Calculated properties

When FeAl (Imma) (+3% equibiaxial strain in (001), other strain components zero) is calculated with MS-PBEl (remark: doubtful: it relaxed to a cell whose proportions differ from the given one's by over 8%), the DOS within ~0.2 eV of EF is 0.550 states/eV per atom, the average electron speed at the Fermi level is 4.049 10⁵ m/s, the spin polarisation in the vicinity of the Fermi level is -36.18 %, the maximum site-projected spin moment is 2.225 μB, the energy difference ΔE with respect to the unstrained lattice is 23.38 meV atom⁻¹ and the mean biaxial stress (tension positive) is 9.161 GPa. Experiment gives unstrained FeAl (Pm-3m) an ordered moment of 0 μB (for Fe). When K₂MoF₅ (P4/mmm) is calculated with HSE06 hybrid DFT (remark: not the ground state; doubtful: two programs disagree under PBEsol), the heat of formation is -2.72 eV per atom. We ran HISS on Nb2Ni4Al3Ge3 (I4/mmm) (at 20 GPa) and found that its volume per atom is 12.0 Å³ per atom. When V₃Cu (Pm3̄n) is calculated with r2SCAN meta-GGA, the crystal density is 6.980 g/cm^3, the average nearest-neighbor distance is 2.413 Å, the a-axis length is 4.687 Å and the avg. NN distance at the Cu site (12 neighbors) is 2.620 Å. We ran DFT (PBEsol) on MgMnNi₄Au₂N₂ (I4/mmm) (-2% (100) biaxial strain) (remark: not the ground state) and found that its lowest q = 0 optical phonon frequency ν_opt (minus sign if imaginary) is 58.06 1/cm. We ran r2SCAN meta-GGA on SrV2O6 (C2/m) (at 6 GPa) and found that its longest O–X distance (X = first-shell neighbor) is 2.062 Å and its relative change in volume ΔV/V0 is -6.707 %. When InAl₃AsSb₃ (Cm) (+2% (001) biaxial strain) is calculated with r2SCAN+D4, the volume per atom is 29.3 Å³ per atom. We ran DFT (PBEsol) on TiO₂ (C2/m) (constrained to the HfO₂ lattice) (remark: without LO-TO splitting) and found that its highest phonon wavenumber at q = 0 (without LO–TO splitting) is 653 1/cm. When unstrained TiO2 (rutile, P42/mnm) is measured, the highest zone-centre phonon is 826 cm⁻¹ (Raman-active B2g mode).